When CdMg3O4 (Pmn21) is calculated with DFT-r2SCAN, the mean coefficient of linear thermal expansion at 1300 K is 7.6 ppm/°C.
When antiperovskite Mn3PdN (Pm-3m) is calculated with DFT-r2SCAN, the mean coefficient of linear thermal expansion at 1000 K is 13.5 ppm/°C and the mean coefficient of linear thermal expansion at 1300 K is 13.5 ppm/°C.
We ran r2SCAN+U on Ca2CoWO6 (P21/c) and found that its mean coefficient of linear thermal expansion at 100 K is 4.4 ppm/°C, its mean coefficient of linear thermal expansion at 200 K is 8.0 ppm/°C, its mean coefficient of linear thermal expansion at 300 K is 9.6 ppm/°C, its mean coefficient of linear thermal expansion at 400 K is 10.3 ppm/°C, its mean coefficient of linear thermal expansion at 500 K is 10.7 ppm/°C and its mean coefficient of linear thermal expansion at 700 K is 11.2 ppm/°C.
When Gd2O3 (Ia-3) is calculated with DFT-r2SCAN, the mean coefficient of linear thermal expansion at 100 K is 2.6 ppm/°C, the mean coefficient of linear thermal expansion at 200 K is 5.4 ppm/°C, the mean coefficient of linear thermal expansion at 300 K is 6.7 ppm/°C, the mean coefficient of linear thermal expansion at 400 K is 7.3 ppm/°C, the mean coefficient of linear thermal expansion at 500 K is 7.6 ppm/°C and the mean coefficient of linear thermal expansion at 700 K is 7.9 ppm/°C. Measurements on it find a linear thermal expansion coefficient of 10.5 10⁻⁶/K (293 to 1273 K).
When BaNiO2 (Cmcm) is calculated with r2SCAN+U, the mean coefficient of linear thermal expansion at 100 K is 10.8 ppm/°C, the mean coefficient of linear thermal expansion at 200 K is 13.8 ppm/°C, the mean coefficient of linear thermal expansion at 300 K is 15.1 ppm/°C, the mean coefficient of linear thermal expansion at 400 K is 15.7 ppm/°C, the mean coefficient of linear thermal expansion at 500 K is 16.0 ppm/°C and the mean coefficient of linear thermal expansion at 700 K is 16.3 ppm/°C.
We ran r2SCAN+U on CoO2Pt delafossite and found that its mean coefficient of linear thermal expansion at 1000 K is 7.4 ppm/°C and its mean coefficient of linear thermal expansion at 1300 K is 7.5 ppm/°C.
We ran DFT-r2SCAN on LaSnZn (P63/mmc) and found that its mean coefficient of linear thermal expansion at 100 K is 9.9 ppm/°C, its mean coefficient of linear thermal expansion at 200 K is 11.8 ppm/°C, its mean coefficient of linear thermal expansion at 300 K is 12.2 ppm/°C, its mean coefficient of linear thermal expansion at 400 K is 12.4 ppm/°C, its mean coefficient of linear thermal expansion at 500 K is 12.5 ppm/°C and its mean coefficient of linear thermal expansion at 700 K is 12.6 ppm/°C.
When NZr4 (Cmce) is calculated with DFT-r2SCAN, the mean coefficient of linear thermal expansion at 100 K is 2.9 ppm/°C, the mean coefficient of linear thermal expansion at 200 K is 4.4 ppm/°C, the mean coefficient of linear thermal expansion at 300 K is 5.0 ppm/°C, the mean coefficient of linear thermal expansion at 400 K is 5.3 ppm/°C, the mean coefficient of linear thermal expansion at 500 K is 5.4 ppm/°C and the mean coefficient of linear thermal expansion at 700 K is 5.5 ppm/°C.
We ran r2SCAN+rVV10 on CuInTe2 (I-42d) and found that its mean coefficient of linear thermal expansion at 100 K is 5.7 ppm/°C, its mean coefficient of linear thermal expansion at 200 K is 8.2 ppm/°C, its mean coefficient of linear thermal expansion at 300 K is 8.8 ppm/°C, its mean coefficient of linear thermal expansion at 400 K is 9.0 ppm/°C, its mean coefficient of linear thermal expansion at 500 K is 9.1 ppm/°C and its mean coefficient of linear thermal expansion at 700 K is 9.2 ppm/°C. When it is measured, the linear thermal expansion coefficient is 9.29 10⁻⁶/K (300 K, quoted from Novikova).
When Rh3Ti (Pm-3m) is calculated with DFT-r2SCAN, the mean coefficient of linear thermal expansion at 100 K is 5.6 ppm/°C, the mean coefficient of linear thermal expansion at 200 K is 8.2 ppm/°C, the mean coefficient of linear thermal expansion at 300 K is 8.9 ppm/°C, the mean coefficient of linear thermal expansion at 400 K is 9.2 ppm/°C, the mean coefficient of linear thermal expansion at 500 K is 9.3 ppm/°C and the mean coefficient of linear thermal expansion at 700 K is 9.5 ppm/°C.
When La3YO6 (R-3) is calculated with DFT-r2SCAN, the mean coefficient of linear thermal expansion at 100 K is 3.1 ppm/°C, the mean coefficient of linear thermal expansion at 200 K is 6.2 ppm/°C, the mean coefficient of linear thermal expansion at 300 K is 7.4 ppm/°C, the mean coefficient of linear thermal expansion at 400 K is 7.9 ppm/°C, the mean coefficient of linear thermal expansion at 500 K is 8.2 ppm/°C and the mean coefficient of linear thermal expansion at 700 K is 8.4 ppm/°C.
We ran DFT-r2SCAN on O2Zr (Pca21) and found that its mean coefficient of linear thermal expansion at 1300 K is 9.4 ppm/°C.
We ran DFT-r2SCAN on AlGa3P4 (I-42m) and found that its mean coefficient of linear thermal expansion at 100 K is 1.1 ppm/°C, its mean coefficient of linear thermal expansion at 200 K is 3.7 ppm/°C, its mean coefficient of linear thermal expansion at 300 K is 4.9 ppm/°C, its mean coefficient of linear thermal expansion at 400 K is 5.4 ppm/°C, its mean coefficient of linear thermal expansion at 500 K is 5.7 ppm/°C and its mean coefficient of linear thermal expansion at 700 K is 5.9 ppm/°C.
We ran DFT-r2SCAN on GeO6Se2 (Pa-3) and found that its mean coefficient of linear thermal expansion at 100 K is 3.3 ppm/°C, its mean coefficient of linear thermal expansion at 200 K is 6.4 ppm/°C, its mean coefficient of linear thermal expansion at 300 K is 8.2 ppm/°C, its mean coefficient of linear thermal expansion at 400 K is 9.3 ppm/°C, its mean coefficient of linear thermal expansion at 500 K is 9.8 ppm/°C and its mean coefficient of linear thermal expansion at 700 K is 10.4 ppm/°C.
When HfS2 (R-3m) is calculated with r2SCAN+rVV10, the mean coefficient of linear thermal expansion at 1000 K is 10.3 ppm/°C and the mean coefficient of linear thermal expansion at 1300 K is 10.4 ppm/°C.
When Ca2HfO4 (Pbam) is calculated with DFT-r2SCAN, the mean coefficient of linear thermal expansion at 100 K is 4.1 ppm/°C, the mean coefficient of linear thermal expansion at 200 K is 8.0 ppm/°C, the mean coefficient of linear thermal expansion at 300 K is 9.8 ppm/°C, the mean coefficient of linear thermal expansion at 400 K is 10.6 ppm/°C, the mean coefficient of linear thermal expansion at 500 K is 11.0 ppm/°C and the mean coefficient of linear thermal expansion at 700 K is 11.4 ppm/°C.
When GaO6Sc3 (R-3) is calculated with DFT-r2SCAN, the mean coefficient of linear thermal expansion at 1000 K is 8.8 ppm/°C and the mean coefficient of linear thermal expansion at 1300 K is 8.9 ppm/°C.
We ran DFT-r2SCAN on antiperovskite Mn4N (Pm-3m) and found that its mean coefficient of linear thermal expansion at 1000 K is 9.3 ppm/°C and its mean coefficient of linear thermal expansion at 1300 K is 9.4 ppm/°C.
When In3GaSb4 (P-43m) is calculated with r2SCAN+rVV10, the mean coefficient of linear thermal expansion at 1000 K is 6.2 ppm/°C and the mean coefficient of linear thermal expansion at 1300 K is 6.2 ppm/°C.
We ran DFT-r2SCAN on FeAl3Si2 (Pbcn) and found that its mean coefficient of linear thermal expansion at 1000 K is 12.0 ppm/°C and its mean coefficient of linear thermal expansion at 1300 K is 12.1 ppm/°C.
When Pd2B (Pnnm) is calculated with DFT-r2SCAN, the mean coefficient of linear thermal expansion at 1000 K is 11.1 ppm/°C.
We ran DFT-r2SCAN on B2MgNi3 (P6422) and found that its mean coefficient of linear thermal expansion at 1000 K is 11.6 ppm/°C and its mean coefficient of linear thermal expansion at 1300 K is 11.8 ppm/°C.
We ran r2SCAN+U on CoCrO4 (Cmcm) and found that its mean coefficient of linear thermal expansion at 100 K is 4.7 ppm/°C, its mean coefficient of linear thermal expansion at 200 K is 8.4 ppm/°C, its mean coefficient of linear thermal expansion at 300 K is 9.8 ppm/°C, its mean coefficient of linear thermal expansion at 400 K is 10.5 ppm/°C, its mean coefficient of linear thermal expansion at 500 K is 10.9 ppm/°C and its mean coefficient of linear thermal expansion at 700 K is 11.3 ppm/°C.
We ran DFT-r2SCAN on O12ScY7 (C2/c) and found that its mean coefficient of linear thermal expansion at 1000 K is 8.5 ppm/°C and its mean coefficient of linear thermal expansion at 1300 K is 8.6 ppm/°C.